DFT results

At the r²SCAN+D4 level, ScNb2N2 [P-3m1, No. 164] shows a ρ_calc of 6.90 g/cc, an energy above the convex hull of competing phases of 90 meV/atom and a D(E_F) of 0.49 per eV per atom.
According to r²SCAN, the (1 0 0) facet of CsScHf7O16 [P1, No. 1] has a specific surface energy of 0.84 J/m2.
At the HSE level, Sc2Ni2SnTe [P-4m2, No. 115] shows a volume of 18.8 A^3/atom.
At the r²SCAN level, Hf3Be4C5 [R-3m, No. 166] shows a volume of 9.7 A^3/atom.
In experiments on ZrN (Fm-3m), the volume is 11.99 Å³/atom (diffraction). At the r²SCAN level, ZrN [P63/mmc] shows a volume of 12.1 A^3/atom.
According to Boltzmann equation in PET-MAD, on a structure that the potential relaxed and DFT didn't, Ba11InSb9 [Iba2, No. 45] (temperature: 300) has an average phonon thermal conductivity at 300 K from Boltzmann transport with an ML potential of 0.43 W/m-K, a highest principal lattice thermal conductivity at 300 K from the Peierls–Boltzmann equation with a machine-learned force field of 0.47 W/m-K, a LTC in the most thermally resistive direction at 300 K from the phonon Boltzmann equation with MLIP force constants of 0.39 W/m-K, a highest-to-lowest directional ratio of lattice thermal conductivity κ_l at 300 K obtained by solving the BTE with a machine learning potential (MLP) of 1.19, a mean phonon thermal conductivity κ_ph at 300 K for isotopically pure material (Boltzmann transport, machine-learned force field) of 0.43 W/m-K and an average fractional linewidth Γ/ω at T = 300 K from the phonon BTE with an ML potential of 2.95 %.
According to DD-r²SCANH, ScAlO3 [C2/m, No. 12] has a calculated bandgap energy of 7.66 eV.
At the r²SCAN level, La2NiGe6 [Cmce, No. 64] shows a volume of 20.9 A^3/atom.
At the HSE level, ZnInAlO4 [P2/m, No. 10] shows a calculated smallest valence-to-conduction band separation at the same k-point of 3.94 eV.
According to Meep, on r²SCAN, Ta4WAs5 [I4_1, No. 80] has a contrast for dense lines and spaces on the mask of 95.0 % and a best focus (BF) difference between two pitches on the photomask of 5.6 nm.
According to r²SCAN, UNiC2 [P4/nmm] has a volume of 11.2 A^3/atom.
According to r²SCAN, CdZn2TeIBr3 [C222_1, No. 20] has a volume of 33.7 A^3/atom.
According to r²SCAN, CdAlGe3Si3AsSe [R3m, No. 160] has a volume of 23.3 A^3/atom.
At the r²SCAN level, Ba3Al6Si2O16 [C2, No. 5] shows a magnetic moment of 0.00 μ_B/atom.
At the r²SCAN level, Na3TeF [Pm-3m] shows a ρ_calc of 3.52 g/cc and a cohesive energy of 3.13 eV atom⁻¹.
According to r²SCAN, LiBa2ReN4 [P2_1/m, No. 11] has a ρ_calc of 6.29 g/cc, an energy above the convex hull of competing phases of -133 meV/atom and a cohesive energy of 5.02 eV atom⁻¹.
At the HSE06, on the structure from r²SCAN+U level, MnSiO3 [P2_1/c, No. 14] shows a clamped-ion dielectric permittivity ε(∞) of 3.02.
When BiCuTe2 (phase not stated) is measured, the formation enthalpy is -61.3 kJ/mol (298 K, EMF). According to r²SCAN, BiCuTe2 [P3m1, No. 156] has an E_f of -0.16 eV atom⁻¹.
At the r²SCAN level, LiLu2AgMg8S12 [C2] shows a bulk elastic modulus of 74 GPa.
According to B3LYP, LiMg2BTe4 [I-42m, No. 121] has a magnetic moment of 0.00 μ_B/atom.
At the r²SCAN level, Na2Ta3S6 [P-62m] shows a shear modulus μ of 37 GPa and a modulus of elasticity of 94 GPa.
At the r²SCAN level, the (10-1) surface of Cs4GaAlSb2Te2 [C2] shows a specific surface energy of 0.14 J/m2.
According to r²SCAN, Ba4SrO4 [R-3m] has an E_f of -2.44 eV atom⁻¹.
At the Boltzmann equation in PET-MAD, on a structure that the potential relaxed and DFT didn't level, SnAs2 [C2/m, No. 12] (temperature: 300) shows a proportion of lattice thermal conductivity due to interband phonon tunnelling at 300 K (Boltzmann transport, machine-learned interatomic potential) of 0.32 %, a MLIP-BTE ratio of four-phonon to total scattering for heat-conducting modes at T = 300 K of 12.4 %, a phonon MFP at 50% of cumulative κ_L at 300 K from the Boltzmann transport equation with an MLIP of 94.4 nm, a lattice thermal conductivity κ_a at 300 K (Boltzmann transport, ML potential) of 9.06 W/m-K, a κ_ph,b (300 K, MLIP + BTE) of 25.34 W/m-K and a c-axis lattice thermal conductivity at 300 K from the Boltzmann transport equation with a machine-learned potential of 4.69 W/m-K.